tetragonal GeSiC in I$\bar{4}$m2
functional: GGA-PBEsol
mean atomic volume: 13.8 Å³ per atom

tetragonal magnesium palladium phosphide Mg$_2$Pd$_5$P$_2$ in P4/mmm
functional: MS-B86bl
mean atomic volume: 15.3 Å³ per atom

monoclinic intermetallic Ce$_3$Co$_2$Zn$_2$ in C2/m, external pressure of 3 GPa
functional: SOGGA
mean atomic volume: 17.8 Å³ per atom

cubic barium zirconium palladium oxide Ba$_2$ZrPdO$_6$ in Fm$\bar{3}$m
functional: GGA-PBEsol
mean atomic volume: 13.5 Å³ per atom

monoclinic yttrium scandium nitride YScN$_2$ in C2/m, uniaxially strained by -1.5% along [010]
functional: GGA-PBEsol
mean atomic volume: 12.7 Å³ per atom

D019 Fe$_3$Ga in P6$_3$/mmc, ferromagnetic alignment
functional: DFT-LDA
mean atomic volume: 11.0 Å³ per atom
expt.: Fe3Ga (Pm-3m): volume = 12.45 Å³/atom (diffraction)

Ca2Ti2SnO8 in C2/m, +3% uniaxial strain along [001]
functional: HSE06 hybrid DFT
mean atomic volume: 13.0 Å³ per atom

trigonal lutetium copper phosphide LuCu$_3$P$_2$ in P$\bar{3}$m1
functional: PET-OMat-S (machine-learned potential)
mean atomic volume: 14.6 Å³ per atom

Ca2HfS4 in Pbam
functional: GGA-PBEsol
mean atomic volume: 21.9 Å³ per atom

trigonal aluminum gallium nitride AlGaN$_2$ in P3m1, uniaxially strained by -2.4% along [0001]
functional: GGA-PBEsol
mean atomic volume: 10.8 Å³ per atom

monoclinic lead tin telluride Pb$_3$SnTe$_4$ in C2/m, -1% isotropic strain within the (001) plane
functional: GGA-PBEsol
mean atomic volume: 32.4 Å³ per atom

tetragonal cadmium ruthenium nickel carbide CdRuNi$_2$C in P4/mmm
functional: AM05
mean atomic volume: 11.8 Å³ per atom